First-principles data

compound & symmetry & case & observed & method & remark & result \\
\hline
Cu3Ir & Pm-3m & - & - & PBEsol & - & DOS near E$_F$ (about ±0.4 eV) 0.746 states/eV per atom; shear modulus (VRH average) 66.18 GPa; E$_{Hill}$ 180.2 GPa; highest Γ-point phonon frequency of the simulation cell 249.9 cm-1; ħω_p (directional average) 5.217 eV; (ρλ)_avg over directions 7.987 10⁻¹⁶ Ω m² \\
wurtzite GaAs & P6$_3$mc, #186 & - & GaAs (phase not stated): band gap 1.4 eV (n+ layer, rounded value) & PBEsol & - & calculated band gap 0.44 eV \\
RuAsP & Pmn21 & - & - & PBEsol & - & formation energy from the elements -0.55 eV/atom \\
4H-SnS$_2$ & - & two-dimensional structure, 1L & SnS2 (P-3m1): electron affinity 4.16 eV (single crystal, 300 K, slight surface contamination, possible band bending, XPS and IPES) & PBE+D3(BJ) & - & conduction band minimum below the vacuum level 5.18 eV \\
ScH$_2$Cl & P6/mmm, #191 & - & - & PBE & - & average volume per atom 13.6 Å^3/atom \\
Bi2O2Se & Fmmm & - & - & PBEsol0 & - & calculated band gap 1.77 eV \\
ordered In0.5Al0.25Ga0.25P0.5As0.5 & Fmm2 & - & - & r2SCAN & - & compression modulus 72 GPa \\
Ag$_2$CO$_3$ & P2$_1$/m, #11 & - & a = 4.852, b = 9.553, c = 3.255 Å (diffraction structure refinement, on the paper's own axes), density 6.08 g/cm³ (298 K) & r2SCAN & - & length of lattice vector a 3.174 Å; cell parameter along the b axis 9.659 Å; c 4.907 Å; theoretical density 6.101 g cm⁻³; average nearest-neighbor distance ⟨d$_{NN}$⟩ 1.599 Å; ∠(a, c) of the conventional cell 93.63 ° \\
Al$_3$GaN$_4$ & Pm, #6 & point defect $\mathrm{Si_{Al}}$ (site 3 of 3), sublattice concentration 1/12 & - & PBEsol & - & ΔE$_{sub}$ 2.70 eV \\
Ge$_2$SbAuTe$_5$ (11-20) surface & P3m1, #156 & 8.5 Å thick layer & - & LDA & - & DOS near E$_F$ (about ±0.2 eV) 0.431 states/eV per atom \\
nitratine (NaNO3) & R-3c & - & - & PBE+D3(BJ) & - & calculated max. energy gap near E$_F$ 2.955 eV; calculated gap between the highest occupied and lowest unoccupied levels 2.955 eV \\
wurtzite MgTe (10-10) surface & P6$_3$mc, #186 & 11.9 Å thick layer & - & SCAN & - & conduction band minimum below the vacuum level 3.05 eV \\
epsilon-Fe2N-type W$_2$C & - & point defect $\mathrm{Vac_{W}}^{0}$, W-rich environment, 27 atoms per supercell & - & SCAN & doubtful: it includes the strain energy of another functional's geometry & ΔE$_f$ 1.46 eV \\
D024 Ni$_3$Ti (0001) surface & - & 18.5 Å thick layer & - & PBEsol & - & average nearest-neighbor distance ⟨d$_{NN}$⟩ 2.457 Å; geometric slab thickness excluding atomic radii 16.35 Å; min. internuclear distance 2.407 Å \\
B$_2$AsSb (11-20) surface & R3m, #160 & 8.9 Å thick layer & - & PBEsol & - & ionization potential (IP) 4.90 eV \\
SnPb3S2Se2 & - & sheet & - & HSE06@PBE & - & calculated band gap 1.86 eV \\